Computed values

HSE06 predicts that SnIn2SrO6 (space group R3) has a mean atomic volume of 13.5 Å^3/atom.
mBEEF predicts that CrB-type CoY has a calculated electronic band gap of 0.00 eV.
PET-MAD-S 1.6 (machine-learned potential) gives ZrLiNaF6 (space group P312) an E_f of -3.65 eV/atom.
SevenNet-l3i5 (machine-learned potential) predicts that AlCuAgTe3 (space group P1) (on the lattice of AgMnAlTe3) has a highest Γ-point phonon frequency of the simulation cell of 278.1 cm⁻¹.
r2SCAN gives TiO2-II (space group Pbcn) (-1.5% biaxial strain in the (001) plane) a unit-cell edge length a of 4.478 Å, a b-axis lattice constant of 5.431 Å, a c lattice constant of 4.956 Å, a ρ of 4.402 g/cc, a ⟨dNN⟩ of 1.865 Å and a minimum first-shell coordination distance d_min of Ti of 1.865 Å. Experimentally, TiO2 (Pbcn) has a = 4.531, b = 5.501, c = 4.906 Å (powder, on the paper's own axes). Experimentally, unstrained TiO2 (TiO2 II (α-PbO2 type), Pbcn) has a density of 4.329 g/cm³.
LAK gives CuSr2Ge (space group R3m) an electronic DOS in a window of about ±0.2 eV centered on the Fermi energy of 0.611 states/eV per atom and an average vF of 3.662 10⁵ m/s.
r2SCAN predicts that ordered Sc0.5In0.5N (space group R-3m) (at 10 GPa) (remark: without LO-TO splitting) has a highest phonon wavenumber at q = 0 (without LO–TO splitting) of 634 cm⁻¹.
LDA gives Be2FrBO3F2 (space group R32) a hole effective mass (harmonic mean over directions) of 2.277 m_e.
LDA predicts that In4Pd3Ni (space group Im-3m) has a mean atomic volume of 16.1 Å^3/atom.
HSE12s predicts that IrOI2 (space group Immm) has an electronic DOS in a window of about ±0.2 eV centered on the Fermi energy of 0.368 states/eV per atom and an average vF of 5.265 10⁵ m/s.
PET-OMAD-S (machine-learned potential) gives ZnCu2GeTe3S (space group Cm) (remark: without LO-TO splitting) a highest phonon wavenumber at q = 0 (without LO–TO splitting) of 306 cm⁻¹.
HSE06 gives Bi4O4TeS (space group Cmmm) an E_f of -0.83 eV/atom.
r2SCAN predicts that Li2TlAs (space group Fm-3m) has a ρ of 6.483 g/cc, a ⟨dNN⟩ of 2.900 Å, a unit-cell edge length a of 6.697 Å and a ⟨d⟩ from the As site to its 8 NNs of 2.900 Å.
HSE06 gives VTa2N3 (space group P-62c) a calculated electronic band gap of 0.00 eV.
WC predicts that CdCs2H4 (space group I4/mmm) has an elastic modulus C13 of 8.49 GPa, an elastic modulus C33 of 30.18 GPa, an elastic modulus C44 of 7.40 GPa, a ν_VRH of 0.229, a longitudinal wave speed cL in a polycrystal of 2.698 km s⁻¹ and a transverse wave speed cT in a polycrystalline solid of 1.599 km s⁻¹.
PBEsol predicts that V5Ge (space group Cmmm) (at 10 GPa) (remark: without LO-TO splitting) has a highest phonon wavenumber at q = 0 (without LO–TO splitting) of 356 cm⁻¹.
PBEsol predicts that Hf5Ag (space group P4/mmm) has an electronic DOS in a window of about ±0.2 eV centered on the Fermi energy of 1.031 states/eV per atom, an isotropic shear modulus μ (Hill approximation) of 53.18 GPa, a Young's modulus E in the Hill approximation of 138.0 GPa, an elastic modulus C11 of 194.5 GPa, an elastic modulus C12 of 53.74 GPa and an elastic modulus C13 of 93.51 GPa.
PBEsol predicts that AlMg2Hg3Y3La3 (space group Imm2) has an E_f of -0.36 eV/atom.
PET-OMat-S (machine-learned potential) gives Sn8CoFe3 (space group P422) (remark: not the ground state) a transverse wave speed cT in a polycrystalline solid of 2.474 km s⁻¹ and a Debye temperature from elastic constants of 304.5 K.
AM05 gives CaCdBa2Se4 (space group P2/m) a mean atomic volume of 29.5 Å^3/atom.
r2SCAN predicts that ordered Cs0.5K0.25Rb0.25CaSb (space group I4mm) (-0.5% uniaxial strain along [100]) has a calculated direct band gap of 1.959 eV.
OFR2 gives Mo2W (space group Cmme) an electronic DOS in a window of about ±0.2 eV centered on the Fermi energy of 0.566 states/eV per atom.
HISS+SOC gives La3SbBiAs (space group C2/c) a mean atomic volume of 33.6 Å^3/atom.
PBEsol gives Ga2ZrMg (space group P4/mmm) a bulk modulus B of 94 GPa.